Computed values

crystal  space group  case  experimental value  functional  result
wulfenite (PbMoO4)  I41/a  -  shear modulus 24.5 GPa (wulfenite, single crystal, 298 K, isotropic average), Young's modulus 66 GPa, C11 108 GPa (experiment of Gabrielyan 1975), C12 63 GPa (wulfenite, single crystal, 298 K), C13 53 GPa (ultrasound velocities)  PBEsol  shear modulus (Hill average) 26.63 GPa; Young's modulus (Hill average) 71.42 GPa; elastic constant C11 114.0 GPa; elastic constant C12 70.09 GPa; elastic constant C13 54.05 GPa
wurtzite boron nitride  -  at 4 GPa  BN (h-BN, P63/mmc) at ambient pressure: Young's modulus 84 GPa (ceramic, 298 K); BN (zincblende, F-43m) at ambient pressure: shear modulus 399 GPa (single crystal, Brillouin scattering)  PET-OMAD-S (machine-learned potential)  shear modulus (Hill average) 365.5 GPa; Young's modulus (Hill average) 833.2 GPa; elastic constant C11 905.4 GPa; elastic constant C12 177.9 GPa; elastic constant C13 63.10 GPa; elastic constant C33 1050 GPa
galena (lead(II) sulfide)  Fm-3m, #225  started as rocksalt  shear modulus 31.9 GPa (galena, 298 K, Voigt-Reuss-Hill average), Young's modulus 68.95 GPa (polycrystal, PECS sintered, resonant ultrasound spectroscopy), C11 127 GPa (rock salt, 300 K), C12 28.9 GPa (galena, 298 K), C44 23 GPa (300 K), Poisson's ratio 0.28 (rock salt, ultrasonic sound velocity)  PBEsol  shear modulus (Hill average) 33.26 GPa; Young's modulus (Hill average) 84.30 GPa; elastic constant C11 149.4 GPa; elastic constant C12 15.91 GPa; elastic constant C44 20.02 GPa; Poisson's ratio (Hill average) 0.267
tetragonal TiPt2Al  P4mm, #99  -  -  PET-OMAD-S (machine-learned potential)  shear modulus (Hill average) 41.91 GPa; Young's modulus (Hill average) 116.0 GPa; elastic constant C11 183.7 GPa; elastic constant C12 174.8 GPa; elastic constant C13 126.4 GPa; elastic constant C33 281.3 GPa